{"formula": "Pd₂Si₄TaV", "sg": "P4/mmm", "xc": "GGA-PBEsol", "volume [Å3/atom]": 13.7}
{"formula": "Sr2MnMgO2Se2", "sg": "Cm", "xc": "HSEsol", "volume [Å3/atom]": 21.0}
{"formula": "O₆SSnSr", "sg": "P312", "xc": "PET-OMat-S (machine-learned potential)", "volume [Å3/atom]": 13.2}
{"formula": "W2Mo4RuCu", "sg": "Pmmm", "xc": "optPBE-vdW", "volume [Å3/atom]": 15.4}
{"formula": "AuPtSrZn", "sg": "R3m", "xc": "GGA-PBEsol", "volume [Å3/atom]": 22.0}
{"formula": "rock-salt quicklime", "xc": "r2SCAN+D4", "volume [Å3/atom]": 13.7, "expt.": "volume = 13.95 Å³/atom (298 K, diffraction)"}
{"formula": "CaMg₅P₄", "sg": "P-3m1", "xc": "SevenNet-l3i5+D3(BJ) (machine-learned potential)", "volume [Å3/atom]": 19.8}
{"formula": "CoNiW2P4", "sg": "P-3m1", "xc": "GGA-PBEsol", "volume [Å3/atom]": 13.0}
{"formula": "CdZn4Se5", "sg": "R3m", "case": "-2.25% biaxial strain in the (0001) plane", "xc": "PET-MAD-S 1.6 (machine-learned potential)", "volume [Å3/atom]": 23.1}
{"formula": "WO₂F₂ (tungsten difluoride dioxide)", "sg": "Cmcm", "xc": "r2SCAN+rVV10", "volume [Å3/atom]": 12.4}
{"formula": "CuPdRhSc", "sg": "Pmmm", "xc": "GGA-PBEsol", "volume [Å3/atom]": 14.3}
{"formula": "Rh6Al2B", "sg": "Fm-3m", "xc": "r²SCAN", "volume [Å3/atom]": 13.2}